Simulation summary

[r2SCAN+U] V2ScYO8 [I-4m2, No. 119]: formation energy = -3.13 eV/atom
[r2SCAN+rVV10] chrysoberyl (beryllium aluminum oxide): density = 3.72 g/cm³, energy above competing phases = -16 meV/atom, cohesive energy = 6.54 eV/atom; vs observed: density 3.76 g/cm³ (chrysoberyl, 298 K)
[DFT-r2SCAN] Zn2MgSe3 [Cc, No. 9]: formation energy = -1.05 eV/atom
[r2SCAN+rVV10] AlInS3 [P6_1, No. 169]: density = 3.40 g/cm³, energy above competing phases = 4 meV/atom, cohesive energy = 4.14 eV/atom
[DFT-r2SCAN] Co6InGa5 [P-3m1]: volume = 12.2 Å³/atom
[DFT-r2SCAN] Hg2Sc2Y2O [I4/mmm, No. 139]: net magnetic moment = 0.00 μB/atom
[DFT-r2SCAN] wurtzite lithium bromide: shear modulus = 7 GPa, Young's modulus = 19 GPa; vs observed: LiBr (NaCl structure, Fm-3m): Young's modulus 37.67 GPa (polycrystal, 298 K, Voigt-Reuss-Hill average of single-crystal constants, from single-crystal elastic constants); LiBr (rock salt, Fm-3m): shear modulus 15.06 GPa (295 K, Hill average of single-crystal elastic constants, ultrasonic pulse)
[r2SCAN+rVV10] ordered InSb0.75As0.25 [P-43m, No. 215]: transmittance of daylight through a film 10 nm thick = 34 %, plasmonic quality −ε1/ε2 at 532 nm = 0.00, reflectance at 532 nm = 39 %, contrast of the reflectance between polarisations at 532 nm = 0 points
[DFT-r2SCAN] CoFeHoGe2 [I-4m2, No. 119]: density = 8.70 g/cm³, energy above competing phases = 43 meV/atom, states at Fermi level = 0.39 per eV per atom
[r2SCAN+rVV10] Ga2GeTe [I-42d, No. 122], (211) facet: surface energy = 0.76 J/m2
[r2SCAN+rVV10] Mg3AgSe4 [Pm-3m, No. 221]: shear modulus = 42 GPa, Young's modulus = 105 GPa
[r2SCAN+rVV10] AlPO4 [I-4]: formation energy = -2.87 eV/atom; vs observed: AlPO4 (phase not stated): formation enthalpy -1733.8 kJ/mol (single crystal, 298 K)
[DFT-HSE06] β-boric oxide: calculated band gap = 10.64 eV; vs observed: B2O3 (phase not stated): band gap 9.0 eV
[PBEsol, with HSE06's band energies] GaSiO3 [P-31m, No. 162]: weighted electron mobility, the mobility times the density-of-states mass to the power 3/2 = 42 cm²/(V s), electron mobility along c = 200 cm²/(V s)
[r2SCAN+rVV10] Sn4Pd2Sr [Cmcm, No. 63], (110) facet: surface energy = 1.00 J/m2
[DFT-r2SCAN] La4HfN5 [I4]: least plasma energy over polarisations = 2.51 eV, ratio of the second-greatest to the greatest of the three principal plasma energies = 0.80, share of sunlight that a flat surface absorbs = 72 %, transmittance of daylight through a film 10 nm thick = 70 %, plasmonic quality −ε1/ε2 at 633 nm = 0.00, reflectance at 633 nm = 20 %
[DD-RSH-CAM with spin-orbit coupling] bismuth tetroxide (BiO2) [C2/c, No. 15]: calculated band gap = 2.87 eV; vs observed: optical gap 2.0 eV (at an unstated temperature)
[DFT-HSE06] ScCu2YTe4 [P2/m, No. 10]: calculated least direct gap = 1.30 eV, calculated band gap with spin-orbit coupling = 0.69 eV, density = 5.79 g/cm³, energy above competing phases = 22 meV/atom
[DFT-r2SCAN] Na2In3Ge [P3m1]: spin polarisation of the current, negative for the minority spin = 0.00 %, lowest plasma frequency of any direction = 2.95 eV, highest plasma frequency of any direction = 3.73 eV, resistivity times mean free path = 27.1 10⁻¹⁶ Ω m², resistivity times mean free path, along the best axis = 24.0 10⁻¹⁶ Ω m², resistivity times mean free path, along the worst axis = 36.6 10⁻¹⁶ Ω m²
[r2SCAN, with independent particles] Ga4ZrC4 [P-3m1, No. 164]: film's extinction coefficient k at 365 nm = 0.93, film's refractive index n at 365 nm = 3.45
[r2SCAN+rVV10] GaAc5Te4 [I4/m, No. 87]: bulk modulus = 52 GPa
[DFT-HSE06] Bi4SeS2 [R-3m, No. 166]: calculated band gap = 0.00 eV
[rev-vdW-DF2] chalcopyrite MgSnAs2 [I-42d]: volume = 28.1 Å³/atom
[DFT-r2SCAN] AlNaP2S6 [P-31c, No. 163], (0001) facet: surface energy = 0.03 J/m2